DFT results

Q: What does r2SCAN+rVV10 give for LiIn2GeBr5 (Cmc21)?
A: The Br 4p electron count per atom (filled states) is 5.4 and the barycentre of the filled part of the Br 4p band referenced to the valence band edge Ev is -2.79 eV.

In the lab, CaSnO3 (perovskite type, Pnma) shows a density of 5.572 g/cm³ (X-ray cell volume).
Task: estimate the DFT-r2SCAN result for calcium stannate (CaSnO3) (C2/c, No. 15).
Answer: ΔE_hull 30 meV/atom, cohesive energy 5.24 eV atom⁻¹, ρ 5.49 g cm⁻³ and formation enthalpy with spin-orbit coupling -2.465 eV atom⁻¹

Task: estimate the r2SCAN+U result for BaFeO2Br (C2/m, No. 12).
Answer: E_form -2.20 eV atom⁻¹

Q: What does r2SCAN+U give for Na2CeNpBr8 (P-1)?
A: The E_form is -1.97 eV atom⁻¹.

Q: What does DFT-r2SCAN give for Y2Mg2Cu3 intermetallic (C2/m, No. 12)?
A: The R(450 nm) is 52 %, the R(550 nm) is 55 %, the R(633 nm) is 59 % and the R(650 nm) is 60 %.

Task: estimate the DFT-r2SCAN result for LaZn2 intermetallic (P6/mmm, No. 191).
Answer: Js 0.069 T and spin polarization P at the Fermi energy 26 %

Q: What does r2SCAN+U give for the calcium manganese fluoride CaMnF4 (I4/mcm, No. 140)?
A: The energy offset ΔE to the next same-spin valence band is 0.74 eV.

Q: What does DFT-r2SCAN give for ZrNbPd intermetallic (P4/nmm, No. 129)?
A: The ε2^inter(3 eV) is 17 and the ε2^inter(5 eV) is 13.

Q: What does DFT-r2SCAN give for the yttrium iron ruthenium phosphide YFeRuP2 (I-4m2, No. 119)?
A: The dNN(Fe–P) is 2.27 angstrom, the dNN(Ru–P) is 2.27 angstrom and the dNN(Y–P) is 3.04 angstrom.

Task: estimate the DFT-HSE06 result for SrVO3 (P-1).
Answer: calculated Eg 3.26 eV

Q: What does DFT-r2SCAN give for ordered Hf0.5Zr1.5Se3 (C2/m, No. 12)?
A: The density of states at the Fermi level is 0.49 per eV per atom.

Q: What does DFT-r2SCAN give for EuHg (Pm-3m)?
A: The elastic shear modulus is 22.4 GPa, the modulus of elasticity is 57.0 GPa, the transverse contraction ratio is 0.27, the ρ is 10.2 g cm⁻³, the bulk modulus is 41.5 GPa and the A^U is 0.36.

Task: estimate the DFT-r2SCAN result for the thorium rhodium boride Th2RhB10 (Pbam, No. 55).
Answer: ρλ product along the least favorable axis 34.3 ×10⁻¹⁶ Ω m²

Task: estimate the DFT-r2SCAN result for the rhodium iridium boride RhIrB (Fdd2, No. 43).
Answer: magnitude of the spin contribution to the rhodium magnetic moment in the presence of SOC 0.08 Bohr magnetons and spin contribution to the total magnetic moment with SOC 0.12 μB per formula unit

Experimentally, WSi2 (P6222) has a density of 10.12 g/cm³ (CrSi2 type (C40), X-ray density). Experimentally, WSi2 (I4/mmm) has a shear modulus of 204 GPa, a Young's modulus of 468 GPa, a Poisson's ratio of 0.15 (single crystal, ultrasonic pulse echo at room temperature) and a bulk modulus of 222 GPa.
Task: estimate the DFT-r2SCAN result for beta-tungsten disilicide.
Answer: elastic shear modulus 166 GPa, modulus of elasticity 404 GPa, transverse contraction ratio 0.22, ρ 9.96 g cm⁻³, bulk modulus 238 GPa and A^U 0.08

Q: What does r2SCAN+rVV10 give for C10H10Br8N2Sn (P-1)?
A: The elastic shear modulus is 6.3 GPa, the modulus of elasticity is 16.4 GPa, the transverse contraction ratio is 0.30, the ρ is 3.09 g cm⁻³, the bulk modulus is 13.7 GPa and the A^U is 0.79.